Within r2SCAN-L, trigonal Cs2NiTeO6 in P-3m1 is found to have a formation energy of -1.34 eV/atom. NaCrS2 in P-3m1 (on the lattice of NaCrSe2) was studied in MGGAC, where its largest spin moment on one atom equals 3.095 μB. Experiment gives unstrained NaCrS2 (R-3m) an ordered moment of 2.48 μB (for Cr, powder neutron diffraction). Within rev-vdW-DF2, monoclinic VWNbS6 in Cm is found to have a volume of 17.9 Å³/atom. tetragonal Tl2ZnF4 in I4/mmm was studied in PET-MAD-S 1.6 (machine-learned potential) (remark: without LO-TO splitting), where its highest zone-center phonon equals 383 cm-1. Within HISS, trigonal Sn2MoSe2Te4 in P3m1 is found to have a calculated band gap of 0.00 eV. rhombohedral HgCd3Se2Te2 in R3m (at the lattice parameters of HgZn3Se2Te2) was studied in r2SCAN, where its mean distance to the nearest neighbour equals 2.570 Å and its mean distance from the Cd site to its 4 nearest neighbours equals 2.599 Å. Cu2ZnSiS4 in Pmn21 (-0.75% uniaxial strain along [001]) was studied in HSE06, where its calculated smallest direct gap equals 2.716 eV and its median energy of the optical transitions equals 7.403 eV. In experiments on unstrained Cu2ZnSiS4 (wurtz-stannite, Pmn21), the smallest direct gap is 3.48 eV (single crystal, E parallel to c, extrapolated to 0 K, piezoreflectance). Within HSE06, monoclinic calcium metatantalate (CaTa2O6) in C2/m is found to have a volume of 13.9 Å³/atom. Experimentally, CaTa2O6 (Pnma) has a volume of 12.41 Å³/atom (diffraction). Within GFN1-xTB (tight binding), tetragonal ordered Si0.125Ge0.875 in P-4m2 is found to have a volume of 24.0 Å³/atom. tetragonal Ga4Fe4C in I4/mmm was studied in MVS, where its magnetic moment equals 0.68 μB/atom. trigonal Ba2CdZnO2S2 in P3m1 was studied in rVV10, where its bulk modulus equals 57 GPa. Within r2SCAN, cubic tantalum carbide is found to have a density of states within about 0.2 eV of the Fermi level of 0.300 states/eV per atom and a mean Fermi velocity of 9.969 10⁵ m/s. Within LDA, rhombohedral silver antimony sulfide (AgSbS2) in R-3m is found to have a formation energy of -0.25 eV/atom. As measured, AgSbS2 (phase not stated) has a formation enthalpy of -103 kJ/mol (298 K, EMF). Within r2SCAN, monoclinic K3MgZn2P3O12 in C2 (remark: doubtful: it includes the strain energy of another functional's geometry) is found to have a formation energy of -2.47 eV/atom. Within HSE06+D3(BJ), CO2 in Pnma is found to have a calculated smallest direct gap of 8.520 eV and a hole mass (harmonic mean over directions) of 3.471 m_e. cubic Sc3Al in Pm-3m was studied in HSE06, where its elastic constant C44 equals 55.08 GPa, its Poisson's ratio (Hill average) equals 0.227, its longitudinal speed of sound in a polycrystal equals 6.408 km/s, its transverse speed of sound in a polycrystal equals 3.808 km/s and its elastic Debye temperature equals 448.0 K. Within SevenNet-0 (machine-learned potential), rhombohedral rubidium hexafluoroiridate(V) (RbIrF6) in R-3m (remark: without LO-TO splitting) is found to have a highest zone-center phonon of 598 cm-1. Within PBEsol, hexagonal Zr2PtPdGa2 in P-6m2 (remark: without LO-TO splitting) is found to have a highest zone-center phonon of 259 cm-1. Within PBE0, rhombohedral CaPbTl2Se2I2 in R3m is found to have a calculated smallest direct gap of 2.544 eV. tetragonal lutetium niobate (LuNbO4) in I41/amd was studied in SevenNet-l3i5+D3(BJ) (machine-learned potential), where its formation energy equals -3.04 eV/atom. tetragonal LaCoGe in P4/nmm was studied in rVV10, where its volume equals 21.1 Å³/atom. Experiment gives it a volume of 20.60 Å³/atom (diffraction). Within WC, trigonal BaMgCu2P2 in P-3m1 (remark: doubtful: it includes the strain energy of another functional's geometry) is found to have a formation energy of -0.64 eV/atom. AlB2-type chromium diboride was studied in r2SCAN+SOC, where its magnetic moment equals 0.67 μB/atom. rhombohedral Hf6CSb in R-3 was studied in r2SCAN, where its density of states within about 0.2 eV of the Fermi level equals 0.421 states/eV per atom.